Computed values

crystal	symmetry	case	functional	remark	cell volume per atom [A^3/atom]	expt.
TiRe3S4Te4	R3m	-	DFT (LDA)	-	20.9	-
Mn3RhN	Pm-3m	at 6 GPa	PET-OMat-S (machine-learned potential)	-	11.3	-
GeTiO3	R-3	-2% biaxial strain in the (0001) plane	rev-vdW-DF2	-	13.8	-
Nb2VN3	P-3m1	at 3 GPa	DFT-PBEsol	-	9.7	-
Mg3Zr3Tl2	Amm2	-	MACE-MPA-0 (machine-learned potential)	-	22.6	-
Ti2Hf2VN5	I4mm	-	RPBE	doubtful	10.7	-
Cd2ZnSeTe2	P3m1	-	PET-OMAD-S (machine-learned potential)	-	30.1	-
titanium(IV) oxide	P3_121	+0.8% uniaxial strain along [1-100]	MACE-MPA-0 (machine-learned potential)	-	19.8	unstrained TiO2 (P42/mnm): volume 10.40 Å³/atom (diffraction)
ordered ZnS0.875Se0.125	P3m1	-	vdW-DF2	-	21.8	-
Hf2NbN3	I4/mmm	-	MACE-MPA-0 (machine-learned potential)	-	11.5	-
ordered PbS0.5Se0.5	P4/mmm	-	DFT-PBE	-	28.6	-
ordered Na0.5Li0.5YS2	P1	Cm order	MACE-MPA-0+D3(BJ) (machine-learned potential)	-	20.6	-
ordered Hf0.25Ti0.75Ge0.5Si1.5	P2	+0.75% biaxial strain in the (001) plane	DFT-PBE	-	15.4	-
SmYFe8B2	P6/mmm	-	DFT-PBE	-	13.1	-
1T-HfS2	P-3m1	-	r2SCAN+rVV10	-	22.2	-
ilmenite CoMnO3	-	-3% uniaxial strain along [0001]	PET-OMat-S (machine-learned potential)	-	10.0	-
Co4Hf4Si7	I4/mmm	+1% biaxial strain in the (001) plane	DFT-PBE	-	14.1	-
tetragonal hafnium dioxide	-	+0.75% biaxial strain in the (001) plane	PET-OMAD-S (machine-learned potential)	-	11.0	unstrained HfO2 (P21/c): volume 11.53 Å³/atom (diffraction)
ordered Sc0.5In0.5N	P-3m1	+1.2% uniaxial strain along [0001]	DFT-PBE	-	12.4	-
Na2CuCl3	P-3m1	-	PET-OMat-S (machine-learned potential)	-	20.6	-
B2 ZrCu	-	-	PW91	-	17.3	-
alpha-Ga2O3	R-3c	-	DFT (LDA)	-	9.4	Ga2O3 (C2/m): volume 10.44 Å³/atom (273 K, diffraction)
Ti5NbC3N3	Cm	-1.6% uniaxial strain along [100]	DFT-PBEsol	-	9.7	-
WPt2	Immm	-	DFT (r2SCAN)	-	15.2	-